Calculated properties

Sn7TiO16 (space group #71) by r²SCAN (remark: without LO-TO splitting) -> top zone-centre optical mode 771 1/cm
Nb8BaO14 (space group #55) by r²SCAN (remark: without LO-TO splitting) -> top zone-centre optical mode 731 1/cm
CdO (space group #194) by r²SCAN (remark: without LO-TO splitting) -> top zone-centre optical mode 383 1/cm [measured: CdO (rocksalt, Fm-3m): highest zone-centre phonon 262 cm⁻¹ (infrared measurements)]
cubic Na3SbSe4 by r²SCAN+rVV10 (remark: without LO-TO splitting) -> top zone-centre optical mode 255 1/cm
LaAuGe (space group P63mc) by r²SCAN (remark: without LO-TO splitting) -> top zone-centre optical mode 184 1/cm
V2YLaO8 (space group #119) by r²SCAN (remark: without LO-TO splitting) -> top zone-centre optical mode 907 1/cm
BaSiS3 (space group #15) by r²SCAN+rVV10 (remark: without LO-TO splitting) -> top zone-centre optical mode 642 1/cm
TaLaBa2O6 (space group #148) by r²SCAN (remark: without LO-TO splitting) -> top zone-centre optical mode 785 1/cm